{"compound": "Mn1 Ni1 Pt6", "space_group": "P4/mmm", "method": "LDA", "net spin moment [Bohr magnetons per atom]": 0.56}
{"compound": "B2 MnPd", "space_group": "Pm-3m", "system": "-2% biaxial strain parallel to (111)", "method": "HSE06", "remark": "not the ground state", "net spin moment [Bohr magnetons per atom]": 2.42}
{"compound": "ordered Ta0.75Nb0.25FeCoGa", "space_group": "P-43m", "method": "PBEsol", "net spin moment [Bohr magnetons per atom]": 0.25}
{"compound": "Al3 Fe5", "space_group": "Cmmm", "method": "HISS", "remark": "doubtful: the cells may be in different spin or electronic states, so their differences needn't come from the stated change", "net spin moment [Bohr magnetons per atom]": 1.55}
{"compound": "LuNi7O12", "space_group": "Im-3", "method": "HSE06", "net spin moment [Bohr magnetons per atom]": 0.35}
{"compound": "Cr1 Li1 S2", "space_group": "P-3m1", "method": "HSE06", "remark": "not the ground state", "net spin moment [Bohr magnetons per atom]": 0.75}
{"compound": "Cr1 Cu2 Ga1 O4", "space_group": "P-3m1", "system": "UUD spin structure", "method": "HSE06", "net spin moment [Bohr magnetons per atom]": 0.12}
{"compound": "Co5Pd2", "space_group": "C2/m", "method": "WC", "net spin moment [Bohr magnetons per atom]": 1.33}
{"compound": "Co2 Fe5 Ni5", "space_group": "C2/m", "method": "r2SCAN", "net spin moment [Bohr magnetons per atom]": 1.79}
{"compound": "Fe3GaAl2", "space_group": "P4/mmm", "method": "WC", "remark": "doubtful", "net spin moment [Bohr magnetons per atom]": 0.35}
{"compound": "cubic BaFeO3", "system": "[001] axis strained uniaxially by -1.2%", "method": "r2SCAN", "net spin moment [Bohr magnetons per atom]": 0.80, "observed": "unstrained BaFeO3 (cubic perovskite, Pm-3m): saturation moment per atom = 0.7 μB (powder, in a saturating field, magnetisation)"}
{"compound": "CrPt", "space_group": "Pmma", "system": "-3% biaxial strain in the (001) plane", "method": "BEEF-vdW", "net spin moment [Bohr magnetons per atom]": 0.00}
{"compound": "Co2 Fe1 In2 Ir2 Mn1", "space_group": "P-4m2", "system": "ordered, space group P-4m2, 33% unlike pairs", "method": "r2SCAN", "net spin moment [Bohr magnetons per atom]": 1.26}
{"compound": "Fe6 Ni2 Pd1 Pt1", "space_group": "P4mm", "method": "TM", "net spin moment [Bohr magnetons per atom]": 1.85}
{"compound": "Cu1 Ga2 In2 O8 Zn1", "space_group": "Pm", "method": "MS0", "net spin moment [Bohr magnetons per atom]": 0.07}
{"compound": "Ba2 Ru1 Se6 Sr1", "space_group": "R-3", "method": "TM", "net spin moment [Bohr magnetons per atom]": 0.25}
{"compound": "Fe1 Ni3", "space_group": "Pmmn", "system": "(001)-plane biaxial strain: -3%, cell clamped out of plane", "method": "PBEsol", "net spin moment [Bohr magnetons per atom]": 1.10, "observed": "unstrained Fe1 Ni3 (Cu3Au type, Pm-3m): saturation moment per atom = 1.2 μB (0 K, ordered state)"}
{"compound": "Co1 Fe1 Pd6", "space_group": "P4/mmm", "method": "rVV10", "net spin moment [Bohr magnetons per atom]": 0.90}
{"compound": "Mg1 Mn1 S1 Te1", "space_group": "P4/mmm", "method": "r2SCAN", "remark": "not the ground state", "net spin moment [Bohr magnetons per atom]": 1.23}
{"compound": "ordered MnGa0.5Al0.5", "space_group": "P4/mmm", "method": "HSE06", "net spin moment [Bohr magnetons per atom]": 1.69}
{"compound": "L10 FeNi", "space_group": "P4/mmm", "method": "r2SCAN-L", "net spin moment [Bohr magnetons per atom]": 1.65, "observed": "Fe0.5Ni0.5 (alloy, Fm-3m): saturation moment per atom = 1.65 μB (magnetisation)"}
{"compound": "F6 K1 U1", "space_group": "R-3", "method": "PBEsol+SOC", "net spin moment [Bohr magnetons per atom]": 0.10}
{"compound": "Mn5 O13 Sr5", "space_group": "P4/m", "method": "HSE06", "remark": "not the ground state", "net spin moment [Bohr magnetons per atom]": 0.83}
{"compound": "Au3 Cu1 Ni8", "space_group": "P-6m2", "method": "PBEsol", "net spin moment [Bohr magnetons per atom]": 0.27}